Calculated properties

SG4 gives MgHgS$_{2}$ (space group R$\bar{3}$m) a static permittivity of 8.6.
PBEsol predicts that SrMgO$_{4}$ (space group C2) has a static permittivity of 9.0.
r2SCAN predicts that KAuO$_{2}$ (space group Cmcm) (biaxially strained by -1.5% in the (001) plane) has a static permittivity of 5.8.
PBEsol+U gives SrNiF6 (space group R-3) a static permittivity of 6.6.
r2SCAN gives CaLa2O4 (space group Fd-3m) a static permittivity of 17.0.
PBEsol gives BaB$_{2}$SiS$_{6}$ (space group P1) a static permittivity of 10.7.
PBEsol gives Rb$_{2}$Zn$_{2}$OSe$_{2}$ (space group C2/m) a static permittivity of 10.3.
r2SCAN predicts that RbNbCl$_{6}$ (space group R$\bar{3}$) (8 GPa) has a static permittivity of 8.5.
r2SCAN gives Ca$_{5}$B$_{3}$O$_{9}$F (space group Cm) (2 GPa) a static permittivity of 10.8.
r2SCAN predicts that CsK$_{2}$ScP$_{2}$O$_{8}$ (space group P$\bar{3}$m1) (under uniaxial strain of +2.4% in the [11$\bar{2}$0] direction) has a static permittivity of 9.7.
PBEsol predicts that Rb$_{2}$Li$_{2}$ZnCdSe$_{4}$ (space group C222) has a static permittivity of 10.8.
PBEsol predicts that LiAuC2 (space group P-6m2) has a static permittivity of 8.8.
r2SCAN gives FrAuS (space group Cmcm) a static permittivity of 8.2.
PBEsol gives Sr$_{2}$ZnO$_{2}$ClBr (space group I4mm) a static permittivity of 11.8.
PBEsol predicts that LaScTa2O8 (space group C2) (-3% biaxial strain in the (100) plane) has a static permittivity of 28.2.
PBEsol gives Al$_{3}$Ga$_{5}$Si$_{4}$O$_{20}$ (space group P1) (remark: doubtful: the cell isn't fully relaxed) a static permittivity of 8.4.
PBEsol gives YAgO$_{2}$ (space group P6$_{3}$/mmc) a static permittivity of 10.6.
LDA gives CaO2 (space group Pa-3) a static permittivity of 10.4.
PBEsol predicts that Y$_{2}$S$_{2}$Se (space group Immm) has a static permittivity of 14.5.
r2SCAN predicts that CsPb$_{2}$F$_{5}$ (space group I4/mmm) (under uniaxial strain of -1.6% in the [100] direction) has a static permittivity of 18.3.
PBEsol gives ScAl2Ga2N5 (space group R3m) a static permittivity of 10.5.
In the lab, unstrained BaMoO4 (I41/a) shows a static permittivity of 9.84 (microwave dielectric measurement). PBEsol predicts that tetragonal BaMoO$_{4}$ (under uniaxial strain of +2.4% in the [100] direction) has a static permittivity of 10.3.
r2SCAN+D4 predicts that KRbBr$_{2}$F$_{2}$ (space group I4mm) has a static permittivity of 7.6.
PBEsol predicts that MgCdZnSe2S (space group P1) has a static permittivity of 9.1.